compound  symmetry  observed  theory  result
Pt6ScZn5  Cmmm, no. 65  -  r²SCAN  bare plasma frequency ω_pl 5.61 eV; v_F,rms 8.46 ×10⁵ m/s; product of electrical resistivity ρ and carrier mean free path λ 14.1 ×10⁻¹⁶ Ω m²; lowest plasma frequency ω_p 4.50 eV; maximum plasma energy ħω_p 6.99 eV; ρλ along the most favorable axis 9.26 ×10⁻¹⁶ Ω m²
K5V2S6  C2/c  -  r2SCAN+rVV10  zz component of the V electric-field-gradient tensor in its principal axis system 6.04 ×10²¹ V/m²; asymmetry parameter η of the V EFG tensor 0.75; absolute value of eQV_zz/h at the vanadium nucleus 7.59 MHz; highest ν_NQR(V) 1.53 MHz
FeO4P  Pna21, no. 33  FeO4P (Pnma): ordered moment 4.15 μB (for Fe, at 2 K, by neutron diffraction, on a powder)  HSE06  maximum absolute local magnetic moment on Fe (atomic-sphere integration) 3.89 Bohr magnetons; maximum absolute local magnetic moment on O (atomic-sphere integration) 0.12 Bohr magnetons
BiFrLi2  Pmmn, no. 59  -  HSE06  computed band gap 0.58 eV
CoNi7Si8  P-1  -  r²SCAN  volume per atom 11.8 A^3/atom
Br4In2KTl  P2/m, no. 10  -  r2SCAN+rVV10  shortest K–Br distance 3.25 Å; shortest In–Br distance 3.27 Å; shortest Tl–Br distance 3.30 Å
P2S8Sr3  R-3c, no. 167  -  r2SCAN+rVV10  ⟨V_Bader⟩(Sr) 19.4 Å3; ⟨V_Bader⟩(P) 10.1 Å3; ⟨V_Bader⟩(S) 32.1 Å3
Pd21Si6Y2  Fm-3m, no. 225  -  r²SCAN  unscreened Drude plasma frequency ħω_p 2.90 eV; lowest bulk plasmon energy 15.39 eV; localized surface plasmon resonance quality factor −ε_1/ε_2 at 633 nm 0.27; solar-weighted absorptance of an optically thick sample 42 %; luminous transmittance T_lum for a 10 nm thin film 28 %; mean imaginary part of the interband dielectric function from 800 to 2500 nm 33
ordered HgSe0.5S0.5  I-42d, no. 122  -  r2SCAN+rVV10  imaginary dielectric function ε_2 (interband only) at 3 eV 7.0; imaginary dielectric function ε_2 (interband only) at 5 eV 5.1
C4H8MgN2O8S  P-1, no. 2  -  r2SCAN+rVV10 shifted to the HSE06 gap  long-wavelength refractive index 1.66; high-frequency dielectric constant 2.76; refractive index at a wavelength of 589 nm 1.69; Δn (long-wavelength limit) 0.240; birefringence at 589 nm 0.275; Abbe number V_d 28
Si4Ta3Ti2  P21/c, no. 14  -  r²SCAN  electronic density of states at the Fermi level N(E_F) 0.36 per eV per atom
Au5Ca2Ga3  P-4m2, no. 115  -  r²SCAN  mean Bader charge on calcium atoms 1.48 e; mean Bader charge on gold atoms -0.64 e; mean Bader charge on gallium atoms 0.08 e
In5PtY3  P-62m, no. 189  -  r²SCAN  bulk modulus K 78 GPa
AlCsF6Rb  P3m1, no. 156  -  r²SCAN  unscreened Drude plasma frequency ħω_p 0.45 eV; smallest principal Drude plasma energy ħω_p 0.28 eV; lowest bulk plasmon energy 1.12 eV; transparency window width above the plasmon energy 9.66 eV; solar-weighted absorptance of an optically thick sample 89 %; luminous transmittance T_lum for a 10 nm thin film 97 %
C6H8O4Zn  P-1, no. 2  -  r2SCAN+rVV10  computed smallest direct gap 5.58 eV
Al8Fe4Mg  I4/mmm, no. 139  -  r2SCAN with spin–orbit coupling  total spin magnetisation (μ₀M_spin) 0.47 T
Cu2In2IrPtTi2  P-4m2, no. 115  -  r²SCAN  electronic density of states N(E_F) with SO coupling 0.63 per eV per atom
ZnMoO4  P-1  -  r²SCAN  band-gap shift per unit pressure -8.5 meV/GPa; computed band-gap deformation potential dE_g/d ln V 0.59 eV; computed change in the smallest direct energy gap per unit volumetric strain 0.45 eV; bulk modulus 69.8 GPa
B8Ge2H2K4O19  C2/c, no. 15  -  r²SCAN  absolute value of eQV_zz/h at the hydrogen nucleus 0.256 MHz; highest ν_NQR(H) 0.196 MHz
PSTi2  R3m, no. 160  -  r²SCAN  mean Bader charge on titanium atoms 1.49 e; mean Bader charge on phosphorus atoms -1.64 e; mean Bader charge on sulfur atoms -1.33 e
Au4Mg2Pd3  C2/m, no. 12  -  r²SCAN  elastic modulus c11 191 GPa; elastic modulus c12 120 GPa; elastic modulus c13 102 GPa; elastic modulus c22 176 GPa; elastic modulus c23 117 GPa; elastic modulus c33 197 GPa
Eu3GdO16V4  C222, no. 21  -  r²SCAN  ⟨V_Bader⟩(Eu) 14.5 Å3; ⟨V_Bader⟩(Gd) 14.0 Å3; ⟨V_Bader⟩(V) 7.5 Å3; ⟨V_Bader⟩(O) 15.4 Å3
La2BiInO7  Imma  -  r²SCAN  splitting of the top two valence bands 0.32 eV
Al5Ca4Ge6  Cmc21, no. 36  -  r²SCAN  shortest Al–Ge distance 2.51 Å; d_NN(Ge–Ge) 2.56 Å; shortest Ca–Ge distance 2.97 Å